Simulation summary

With HSE06+D3, we obtain for InNHF (#31) a volume per atom of 11 Å³ per atom.
Calculations on La7Cu16ZrO32 (#1) with r²SCAN+U yield a volume per atom of 12 Å³ per atom.
Calculations on Ca3P2 (Ia-3) with r²SCAN yield a volume per atom of 30 Å³ per atom.
Calculations on RbTaTeO6 (#163) with HSE06 yield a volume per atom of 17 Å³ per atom.
Calculations on Na10TaW2SbS16 (I-4) with r²SCAN yield a volume per atom of 25 Å³ per atom.
With r²SCAN+rVV10, we obtain for scheelite strontium tungstate (#88) a volume per atom of 14 Å³ per atom.
With r²SCAN, we obtain for La3BiO3 (#136) a volume per atom of 23 Å³ per atom.
With r²SCAN, we obtain for ScAlN2 (#166) a volume per atom of 10 Å³ per atom.
With r²SCAN+rVV10, we obtain for Zn3(SeH)2Se2 (#43) a volume per atom of 21 Å³ per atom.
With r²SCAN, we obtain for Ac5Si4 (#62) a volume per atom of 32 Å³ per atom.
With r²SCAN+rVV10, we obtain for K3Na5Ba4O8 (#164) a volume per atom of 18 Å³ per atom.
With r²SCAN, we obtain for Hf7Ge16SiO48 (#3) a volume per atom of 14 Å³ per atom.
With r²SCAN+rVV10, we obtain for LiAlC (R-3m) a volume per atom of 12 Å³ per atom.
With r²SCAN, we obtain for bismuth dioxide (#60) a volume per atom of 15 Å³ per atom. Experiment gives BiO2 (P21/m) a volume of 23.80 Å³/atom (298 K, diffraction).
Calculations on MoCr3Ge4 (#146) with PBEsol yield a volume per atom of 14 Å³ per atom.
With r²SCAN, we obtain for Pb26TeSe27 (#139) a volume per atom of 30 Å³ per atom.
With r²SCAN, we obtain for ZnAl6GeP8 (#8) a volume per atom of 20 Å³ per atom.
With r²SCAN, we obtain for Ba2RuGe3 (#189) a volume per atom of 29 Å³ per atom.
Calculations on NbNi6Al (#194) with r²SCAN yield a volume per atom of 11 Å³ per atom.
With r²SCANh, we obtain for SrSnTe2 (#164) a volume per atom of 35 Å³ per atom.
With r²SCAN, we obtain for ScMo26 (Im-3m) a volume per atom of 16 Å³ per atom.
With r²SCAN, we obtain for CsZr28Se30 (#25) a volume per atom of 21 Å³ per atom.
Calculations on RbLiO (#142) with HSE06 yield a volume per atom of 17 Å³ per atom. Measurements on RbLiO (Pnma) find a volume of 17.11 Å³/atom (diffraction).
Calculations on B20 cobalt monosilicide (#198) with r²SCAN yield a volume per atom of 11 Å³ per atom.